First-principles data

| Formula | Space group | System | Theory | Result | measured |
|---|---|---|---|---|---|
| Si5C3Ge2 | Imm2 | - | GGA-PBEsol | density of electronic states g(E) within roughly 0.2 eV on either side of the Fermi level 0.164 states/eV per atom | - |
| NiAs-type AuSn | - | uniaxial strain ∥ [1-100]: +1% | GGA-PBEsol | density of electronic states g(E) within roughly 0.2 eV on either side of the Fermi level 0.320 states/eV per atom; ⟨v_F⟩ 11.29 10⁵ m/s; strain energy per atom 0.237 meV per atom; uniaxial stress σ (positive in tension) 0.383 GPa | - |
| L12 Fe3Ge | - | - | LDA | density of electronic states g(E) within roughly 0.2 eV on either side of the Fermi level 1.172 states/eV per atom; ⟨v_F⟩ 1.808 10⁵ m/s; spin polarization ratio near the Fermi energy -41.78 %; largest atomic spin magnetic moment 1.923 μ_B | ordered moment = 2.2 μB (for Fe, by magnetisation measurements) |
| NaRu3Si2 | P6/mmm | - | GGA-PBE | density of electronic states g(E) within roughly 0.2 eV on either side of the Fermi level 0.956 states/eV per atom; spin polarization ratio near the Fermi energy -8.38 %; largest atomic spin magnetic moment 0.509 μ_B | - |